crystal; space group; system; method; remark; result; experiment
CrMoW2N4; P3m1; +2% biaxial strain in the (10-10) plane; LDA (VWN); doubtful; calculated band gap E_g 0.0 eV; -
face-centered cubic cobalt; -; -; GGA-PBE; -; "near-Fermi-level density of states (DOS, window half-width ≈ 0.2 eV) 1.191 states/eV per atom; Fermi velocity averaged over the Fermi surface 3.704 10⁵ m/s; spin polarization around the Fermi energy -74.61 %; G_Hill 104.2 GPa; Young's modulus E in the Hill approximation 269.2 GPa; C11 297.3 GPa"; "Young's modulus 199.7 GPa (β (fcc), 298 K), C11 225 GPa (298 K); Co (P63/mmc): shear modulus 75 GPa"
Cd3SSeTe; P3m1; -; r²SCAN; -; lowest zone-centre optic mode frequency (negative when imaginary) 27.00 1/cm; -
Pt3GeSe4; -; ultrathin sheet; GGA-PBEsol; -; calculated minimum direct band gap 0.223 eV; -